First-principles data

Calculations on SrCaB5O9Cl·H2O [P1] with HSE06 with spin-orbit coupling where it matters, averaged at 300 K, over all directions yield an average effective mass of holes with the HSE06 hybrid functional of 4.16 m0.
Calculations on orthorhombic BaCu$_2$SnSe$_4$ [No. 40] with HSE06 with spin-orbit coupling where it matters, averaged at 300 K, over all directions yield an average effective mass of holes with the HSE06 hybrid functional of 1.10 m0.
With HSE06 with spin-orbit coupling where it matters, averaged at 300 K, over all directions, we obtain for cubic BSb [No. 216] an average effective mass of holes with the HSE06 hybrid functional of 0.30 m0.
Measurements on ZnTe (F-43m) find a hole mass of 0.6 m_e (300 K). Calculations on zinc-blende ZnTe with HSE06 with spin-orbit coupling where it matters, averaged at 300 K, over all directions yield an average effective mass of holes with the HSE06 hybrid functional of 0.47 m0.
With HSE06 with spin-orbit coupling where it matters, averaged at 300 K, over all directions, we obtain for cubic ordered CdTe$_{0.875}$Se$_{0.125}$ [No. 216] an average effective mass of holes with the HSE06 hybrid functional of 0.53 m0.
With HSE06 with spin-orbit coupling where it matters, averaged at 300 K, over all directions, we obtain for In5As3Se3 [Pmm2] an average effective mass of holes with the HSE06 hybrid functional of 1.12 m0.
Experiment gives TlGaTe2 (I4/mcm) a hole mass of 0.73 m_e (Hall effect analysis). Calculations on tetragonal TlGaTe$_2$ [No. 140] with HSE06 with spin-orbit coupling where it matters, averaged at 300 K, over all directions yield an average effective mass of holes with the HSE06 hybrid functional of 0.46 m0.
With HSE06 with spin-orbit coupling where it matters, averaged at 300 K, over all directions, we obtain for monoclinic Ag$_3$PbP$_7$ [No. 11] an average effective mass of holes with the HSE06 hybrid functional of 0.72 m0.
Calculations on tetragonal ordered CdTe$_{0.2}$S$_{0.8}$ [No. 82] (carriers: holes) with HSE06 with spin-orbit coupling where it matters, averaged at 300 K, over all directions yield an average effective mass of holes with the HSE06 hybrid functional of 1.03 m0.
Calculations on cubic Ba$_2$PbUO$_6$ [No. 225] with HSE06 with spin-orbit coupling where it matters, averaged at 300 K, over all directions yield an average effective mass of holes with the HSE06 hybrid functional of 2.45 m0.
With HSE06 with spin-orbit coupling where it matters, averaged at 300 K, over all directions, we obtain for OsSbTe [P21/c] an average effective mass of holes with the HSE06 hybrid functional of 1.14 m0.
With HSE06 with spin-orbit coupling where it matters, averaged at 300 K, over all directions, we obtain for wurtz-stannite Cu$_2$ZnSiS$_4$ an average effective mass of holes with the HSE06 hybrid functional of 1.05 m0.
Calculations on monoclinic Ba$_3$Ag$_2$S$_4$ [No. 12] with HSE06 with spin-orbit coupling where it matters, averaged at 300 K, over all directions yield an average effective mass of holes with the HSE06 hybrid functional of 1.18 m0.
Calculations on monoclinic AgCd$_2$InS$_4$ [No. 8] with HSE06 with spin-orbit coupling where it matters, averaged at 300 K, over all directions yield an average effective mass of holes with the HSE06 hybrid functional of 0.91 m0.
With HSE06 with spin-orbit coupling where it matters, averaged at 300 K, over all directions, we obtain for ilmenite-type ZnSnO$_3$ an average effective mass of holes with the HSE06 hybrid functional of 3.82 m0.
Calculations on Ga2GeTe [I-42d] with HSE06 with spin-orbit coupling where it matters, averaged at 300 K, over all directions yield an average effective mass of holes with the HSE06 hybrid functional of 0.32 m0.
Calculations on half-Heusler TiNiSn with HSE06 with spin-orbit coupling where it matters, averaged at 300 K, over all directions yield an average effective mass of holes with the HSE06 hybrid functional of 1.27 m0.
Measurements on ZnSiP2 (I-42d) find a hole mass of 0.4 m_e (300 K, Hall effect). Calculations on chalcopyrite ZnSiP2 [I-42d] with HSE06 with spin-orbit coupling where it matters, averaged at 300 K, over all directions yield an average effective mass of holes with the HSE06 hybrid functional of 0.47 m0.
With HSE06 with spin-orbit coupling where it matters, averaged at 300 K, over all directions, we obtain for monoclinic Cu$_2$ZnSiTe$_2$Se$_2$ [No. 5] (carriers: holes) an average effective mass of holes with the HSE06 hybrid functional of 0.39 m0.
Calculations on luzonite-type In$_{0.75}$Ga$_{0.25}$As [No. 215] with HSE06 with spin-orbit coupling where it matters, averaged at 300 K, over all directions yield an average effective mass of holes with the HSE06 hybrid functional of 0.47 m0.
Calculations on cubic ordered In$_{0.125}$Ga$_{0.875}$Sb [No. 216] with HSE06 with spin-orbit coupling where it matters, averaged at 300 K, over all directions yield an average effective mass of holes with the HSE06 hybrid functional of 0.30 m0.
Calculations on hexagonal Ba$_3$(BO$_3$)As [No. 194] (carriers: holes) with HSE06 with spin-orbit coupling where it matters, averaged at 300 K, over all directions yield an average effective mass of holes with the HSE06 hybrid functional of 0.70 m0.
With HSE06 with spin-orbit coupling where it matters, averaged at 300 K, over all directions, we obtain for rhombohedral ordered Hg$_{0.2}$Zn$_{0.8}$Se [No. 160] an average effective mass of holes with the HSE06 hybrid functional of 0.55 m0.
With HSE06 with spin-orbit coupling where it matters, averaged at 300 K, over all directions, we obtain for cubic ordered Cd$_{0.25}$Zn$_{0.75}$Se [No. 215] an average effective mass of holes with the HSE06 hybrid functional of 0.72 m0.